Task: estimate the HSE06+D3 result for orthorhombic Br3F (space group Cmc2_1) (under 2 GPa pressure).
Answer: a 6.728 Å, lattice constant b 8.257 Å, lattice constant c 7.357 Å, ρ_calc 4.204 g/cm3, mean nearest-neighbour (NN) spacing 2.102 Å and minimum distance from F to its nearest neighbors 1.865 Å

Q: What does DFT-PBEsol give for Ta7Ir (space group Pm-3)?
A: The minimum optical phonon frequency ω_min at the Γ point (imaginary modes negative) is 101.9 cm⁻¹, the electron-phonon coupling constant λ is 0.735 and the electron MFP at 300 K is 2.260 nm.

Task: estimate the DFT-r2SCAN result for orthorhombic Co2TaTiSi2 (space group Amm2).
Answer: maximum distance from Co to its first-shell neighbors 2.925 Å

Q: What does DFT (LDA) give for tetragonal Al2Zn2Sr (space group I4/mmm)?
A: The theoretical E_gap is 0.00 eV.

Task: estimate the HSE06+D3(BJ) result for monoclinic CuBrCl (space group P2/m) (remark: doubtful).
Answer: theoretical E_gap 1.38 eV

Task: estimate the BEEF-vdW result for rhombohedral SnY2N (space group R-3m).
Answer: formation energy from the elements -1.16 eV atom⁻¹

Task: estimate the PET-OMAD-S (machine-learned potential) result for tetragonal PtTa (space group P4/mmm).
Answer: formation energy from the elements -0.66 eV atom⁻¹

Q: What does MACE-MPA-0 (machine-learned potential) give for monoclinic GaLaSe2 (space group Pm)?
A: The bulk modulus is 54 GPa.

Q: What does DFT-HSE06 give for tetragonal Ni2Co5Mn (space group I4/mmm)?
A: The minimum optical phonon frequency ω_min at the Γ point (imaginary modes negative) is 127.8 cm⁻¹.

Task: estimate the SCAN+rVV10 result for rhombohedral HfSe2 (space group R-3m) ((0001)-plane biaxial strain: -1.5%).
Answer: V/N 25.1 A^3/atom

Q: What does DFT-r2SCAN give for orthorhombic Ga2NiCa (space group Cmcm) (in the unit cell of CaZnGa2)?
A: The electron-phonon coupling constant λ is 0.630 and the electron MFP at 300 K is 4.517 nm.

Q: What does HSE06+D3 give for monoclinic SiBr2Cl (space group C2/m) (under 2 GPa pressure)?
A: The minimum optical phonon frequency ω_min at the Γ point (imaginary modes negative) is 25.60 cm⁻¹.

Q: What does DFT-r2SCAN give for rhombohedral AuSrH3 (space group R3m) (in the unit cell of BaAuH3)?
A: The theoretical E_gap is 1.62 eV.

Task: estimate the DFT-PBEsol result for Hf3GeO8 (space group P-43m).
Answer: minimum optical phonon frequency ω_min at the Γ point (imaginary modes negative) 109.6 cm⁻¹, direction-averaged lattice contribution to the thermal conductivity at 300 K 7.032 W/(m K) and isotropic average of the lattice thermal conductivity tensor at 300 K in the absence of isotopic disorder 7.053 W/(m K)

Task: estimate the DFT-PBEsol result for AlB2N2P (space group I-4m2) (at 5 GPa).
Answer: minimum optical phonon frequency ω_min at the Γ point (imaginary modes negative) 275.1 cm⁻¹, direction-averaged lattice contribution to the thermal conductivity at 300 K 92.48 W/(m K), lattice thermal conductivity perpendicular to the c axis at 300 K 104.1 W/(m K) and isotropic average of the lattice thermal conductivity tensor at 300 K in the absence of isotopic disorder 95.50 W/(m K)

Q: What does DFT-PBEsol give for tetragonal Pb2La (space group I4_1/amd)?
A: The V/N is 32.6 A^3/atom.

Q: What does DFT-HSE06 give for monoclinic BiAlTe2 (space group C2/c)?
A: The V/N is 31.0 A^3/atom.

Task: estimate the DFT-r2SCAN result for tetragonal ReAuO4 (space group I-4) (remark: doubtful: it relaxed to a cell whose proportions differ from the given one's by over 8%; without LO-TO splitting).
Answer: maximum zone-center phonon frequency (no LO-TO splitting) 935 cm⁻¹

Task: estimate the DFT (LDA) result for Pb2TeBr2 (space group R-3m) (on the lattice of Pb2SeBr2).
Answer: theoretical minimum direct energy gap 1.555 eV

Q: What does DFT (LDA) give for tetragonal AgKC2 (space group P4/mmm) ((110)-plane biaxial strain: -0.75%) (remark: without LO-TO splitting)?
A: The maximum zone-center phonon frequency (no LO-TO splitting) is 2035 cm⁻¹.
Measurements on unstrained AgKC2 (P4/mmm) find a highest zone-centre phonon of 1963 cm⁻¹ (Raman).

Task: estimate the DFT-PBEsol result for rhombohedral Ga3InP3Sb (space group R3m) (remark: without LO-TO splitting).
Answer: maximum zone-center phonon frequency (no LO-TO splitting) 358 cm⁻¹

Q: What does HISS give for hexagonal Ti3Ta2HfN6 (space group P-6m2)?
A: The D(E) averaged from about 0.4 eV below to about 0.4 eV above EF is 0.265 states/eV per atom.

Task: estimate the DFT-r2SCAN result for monoclinic TaAgO3 (space group C2/m).
Answer: minimum optical phonon frequency ω_min at the Γ point (imaginary modes negative) 34.41 cm⁻¹, direction-averaged optical dielectric constant 4.695 and long-wavelength index of refraction (isotropic average) 2.167

Task: estimate the DFT-r2SCAN result for rhombohedral Ga2InBP4 (space group R3m) (remark: without LO-TO splitting).
Answer: maximum zone-center phonon frequency (no LO-TO splitting) 724 cm⁻¹

Task: estimate the DFT-HSE06 result for triclinic HfAg2Cs2Se3S (space group P1).
Answer: formation energy from the elements -1.15 eV atom⁻¹

Task: estimate the MACE-MPA-0+D3(BJ) (machine-learned potential) result for monoclinic Sb4S5 (space group P2_1) (under 1 GPa pressure) (remark: doubtful: it relaxed to a cell whose proportions differ from the given one's by over 8%).
Answer: minimum optical phonon frequency ω_min at the Γ point (imaginary modes negative) 26.16 cm⁻¹

Q: What does DFT-PBEsol give for orthorhombic ordered CaSe0.25Te0.75 (space group Cmmm)?
A: The formation energy from the elements is -1.74 eV atom⁻¹.

Task: estimate the DFT-PBEsol result for orthorhombic Al3InMg2Y3La3 (space group Imm2).
Answer: V/N 26.1 A^3/atom

Task: estimate the PET-OMat-S (machine-learned potential) result for tetragonal Ru3CrTa4N4 (space group I4mm).
Answer: Voigt–Reuss–Hill shear modulus 129.0 GPa, Hill Young's modulus EH 334.4 GPa, maximum phonon frequency at Γ (simulation cell) 589.9 cm⁻¹, enthalpy of mixing ΔH_mix from the P4/nmm end members TaCrN and TaRuN 22.75 meV per atom, Poisson's ratio (Voigt–Reuss–Hill average) 0.296 and isotropic aggregate VP 5.832 km/s

Task: estimate the DFT-r2SCAN result for B-Ta2O5 (space group C2/c) ((001)-plane biaxial strain: -0.5%).
Answer: E(ε) − E(0) 0.552 meV per atom and average of the two in-plane principal stresses (tension taken as positive) -1.489 GPa

Q: What does PET-MAD-S 1.6 (machine-learned potential) give for trigonal ZnBaLiF6 (space group P312) (remark: without LO-TO splitting)?
A: The maximum zone-center phonon frequency (no LO-TO splitting) is 488 cm⁻¹.

Q: What does r²SCAN+D3(BJ) give for monoclinic La4TeSe3At4 (space group Cm)?
A: The effective mass of electrons is 1.86 m_0.